DFT results

Calculations on Dy2Ir3Al (space group R-3m) with r2SCAN (remark: 4f moments left out) yield a magnetization M of 0.00 μ_B/atom.

With r2SCAN+U, we obtain for Na₄CaFe₃(PO₄)₄ (space group P1̄) an E_f of -2.46 eV/atom.

With r2SCAN, we obtain for monoclinic WO₂ (remark: without scattering by electrons) an a-axis lattice thermal conductivity at 300 K (r2SCAN, phonon BTE) of 52.55 W/mK, a κL along b at 300 K (r2SCAN, phonon BTE) of 49.79 W/mK, a c-axis phonon thermal conductivity κph at T = 300 K (Boltzmann transport equation, r²SCAN meta-GGA) of 53.46 W/mK, an average LTC at 300 K excluding isotope scattering, from r2SCAN Boltzmann transport calculations of 51.34 W/mK and a κL along the highest-κ direction at 300 K (r2SCAN, BTE) of 54.97 W/mK.

Calculations on Cd2GaF7 (space group Pnma) (start: r²SCAN, carriers: electrons) with G₀W₀@r2SCAN, with spin-orbit coupling where it matters, averaged at 300 K, over all directions yield an average electron effective mass (G0W0) of 0.43 m0.

Calculations on Ca₃As₂O₆ (space group R3̄) with G₀W₀@r2SCAN (with r2SCAN's spin-orbit coupling added) yield a theoretical smallest direct gap from G0W0 with spin-orbit coupling of 6.01 eV and a theoretical energy difference between the lowest direct and fundamental quasiparticle gaps (G₀W₀ including spin–orbit coupling) of 0.23 eV.

Calculations on Cu₂BeGeTe₄ (space group I4̄) with HSE06+D3 yield an average volume per atom of 24.4 A^3/atom.

Calculations on NiCu₅Be₂ (space group P4/mmm) with r2SCAN yield a K0 of 166 GPa.

With r2SCAN+U, we obtain for CaMn₄O₅ (space group R3̄m) a mean linear CTE at 300 K (r2SCAN+U, full QHA) of 14.3 ppm/K and a fraction of the positive contribution to thermal expansion canceled by modes with negative Grüneisen parameters at 300 K (r2SCAN+U) of 0.00 %.

With perturbation theory (r2SCAN), we obtain for Ba₃CeSe₇ (space group Imm2) an electronic contribution to the dielectric constant as entered in AMSET of 7.2.

Calculations on Ba₃Ir₂O₉ (space group P6̄m2) with HSE06 (remark: the magnetic order is undecided) yield a largest atomic magnetic moment of 1.06 μB, a magnetisation μ0M of 0.00 T and a min(E_non-FM) − EFM of -35 meV per magnetic atom.

Calculations on L12 TiIr3 (space group Pm-3m) with Eliashberg theory (on r2SCAN's linear response, with PBEsol's spin-orbit correction) yield an electronic heat capacity coefficient calculated with r2SCAN, after any correction for spin-orbit interaction of 9.16 mJ/(mol K²), an anisotropic Eliashberg Tc (r2SCAN, with any spin-orbit correction) of 0.6 K, an electron-phonon coupling strength of 0.41, a superconducting Tc within the isotropic approximation to Eliashberg theory of 0.4 K, an intrinsic London penetration depth from r²SCAN, with any correction for spin-orbit coupling of 42 nm and a superconducting coherence length in the clean limit of 1252 nm.

With PBEsol, we obtain for Zn₃HfTi₂N₆ (space group P3m1) a magnetization M of 0.00 μ_B/atom.

Calculations on Zn2GeSiN4 (space group P21) with a fit to the RPA's screening (on r2SCAN's bands) yield a screening wave vector of 1.43 Å⁻¹.

With r2SCAN+U, we obtain for ZnMnTi2O6 (space group R3) a crystallographic density Dx of 4.92 g/cc and an energy relative to the most stable decomposition products of 41 meV atom⁻¹.

With r2SCAN+U, we obtain for Na3CaFe2(PO4)3 (space group C2/c) a magnetization M of 0.00 μ_B/atom.

With strained cells' stresses (r2SCAN+rVV10), we obtain for HgIn₂Te₄ (space group R3) (temperature: 600, bands: hse06, carriers: holes, doping: 19) a longitudinal modulus used as AMSET input of 38 GPa.

In the lab, AlTaO4 (C2/m) shows a thermal conductivity of 3.9 W/(m K) (polycrystal, 94.5% dense, 298 K, laser flash with DSC heat capacity). Calculations on AlTaO₄ (space group I4₁md) (temperature: 300) with r2SCAN yield a κL along the highest-κ direction at 300 K (r2SCAN, BTE) of 10.93 W/mK, an average LTC at 300 K excluding isotope scattering, from r2SCAN Boltzmann transport calculations of 10.85 W/mK, a r2SCAN BTE 4ph share of heat-carrying phonon scattering at T = 300 K of 5.2 %, a phonon mean free path at which the normalized cumulative κL reaches 0.5 (BTE with r2SCAN, T = 300 K) of 38.1 nm, an a-axis lattice thermal conductivity at 300 K (r2SCAN, phonon BTE) of 10.93 W/mK and a κL along b at 300 K (r2SCAN, phonon BTE) of 10.93 W/mK.

Calculations on Ti₂WTl (space group Fm3̄m) with r2SCAN yield a crystallographic density Dx of 11.59 g/cc, an energy relative to the most stable decomposition products of 169 meV atom⁻¹, a crystal binding energy relative to isolated atoms of 4.75 eV/atom and a DOS at EF of 0.68 per eV per atom.

With r2SCAN, we obtain for a Rb₃Zn₄As₄I(001) slab (space group P4/mmm) a surface energy σ of 0.26 J m-2.

With r2SCAN, we obtain for BiAsO2S (space group P21/c) a high-frequency dielectric constant ε∞ of 6.67.

Calculations on Fe₃Ni₂Pt₆Sn₂ (space group I4̄3m) with r2SCAN yield an average volume per atom of 14.9 A^3/atom.

Calculations on the (110) surface of HgZnAs4 (space group P41) with r2SCAN+rVV10 (remark: perhaps lowered by a distortion) yield a surface energy σ of 0.67 J m-2.

Calculations on NdCr₁₉O₄₈ (space group R3) (pair: Cr Nd) with a learned potential yield a lowest energy to swap two atoms with a machine-learned force field (MLFF-optimized cells, not reoptimized by DFT) of 0.43 eV.

With HSE06, we obtain for K₂Cu₃O₂Cl (space group R3̄m) a theoretical Eg^dir of 3.23 eV.

Calculations on a LaCu₄P₃(113) slab (space group P4/nmm) with r2SCAN yield a surface energy σ of 0.86 J m-2.

With r2SCAN, we obtain for NaSbO₃ (space group Cmcm) an E_f of -1.74 eV/atom.

With HSE06, we obtain for Ba₂LaAgTi₄O₁₂ (space group I4/mmm) an average volume per atom of 12.1 A^3/atom.

With r2SCAN+rVV10, we obtain for NaVO3 (space group Cc) a modulus of rigidity (G) of 37 GPa and a modulus of elasticity in tension of 96 GPa.

With r2SCAN, we obtain for Pd₃Cu₁₂Si₄ (space group I4̄3d) an average volume per atom of 12.3 A^3/atom.

Calculations on ErPd5As (space group P4/mmm) with r2SCAN (remark: 4f levels left out) yield a theoretical bandgap of 0.00 eV.

Calculations on PbTi₃O₇ (space group I4̄m2) with HSE06, on the structure from r2SCANh yield an ε∞ (HSE06) of 6.09.

With r2SCAN+U, we obtain for a FeSn₂SbO₈(021) slab (space group P2) a surface energy σ of 1.49 J m-2.